We ran PBEsol on the sodium gallium telluride NaGaTe2 (#166) and found that its volume is 26.9 Å³ per atom. We ran optPBE-vdW on CoRh2Pd2 intermetallic (#139) (remark: doubtful) and found that its volume is 14.2 Å³ per atom. We ran HSE06+D3 on NbNO2F6 (#12) (at 1 GPa) and found that its volume is 13.5 Å³ per atom. When the iron nickel gallium germanide Fe4Ni2GaGe (#115) is calculated with r²SCAN, the volume is 11.7 Å³ per atom. We ran r²SCAN on SrLa2Te2F4 (#139) and found that its volume is 21.2 Å³ per atom. When Mn4GaC2As (P-6m2) (at 1.5 GPa) is calculated with r²SCAN, the volume is 11.3 Å³ per atom. We ran HSE06 on the lithium strontium selenide Li2SrSe2 (#164) and found that its volume is 23.1 Å³ per atom. We ran MACE-MPA-0 (machine-learned potential) on CaIrFeP2 (I-4m2) and found that its volume is 15.4 Å³ per atom. When Fe2Al3Si (Fd-3m) is calculated with SevenNet-l3i5 (machine-learned potential), the volume is 13.0 Å³ per atom. Experimentally, unstrained AlAs (F-43m) has a volume of 22.67 Å³/atom (diffraction). When NiAs-type AlAs (P63/mmc) (+1% biaxial strain in the (0001) plane) is calculated with r²SCAN, the volume is 18.3 Å³ per atom. When TeS (#1) (at 0.5 GPa) is calculated with r²SCAN (remark: doubtful: it relaxed to a cell whose proportions differ from the given one's by over 8%), the volume is 29.5 Å³ per atom. We ran PBEsol+U on PuOF (P4/nmm) and found that its volume is 15.0 Å³ per atom.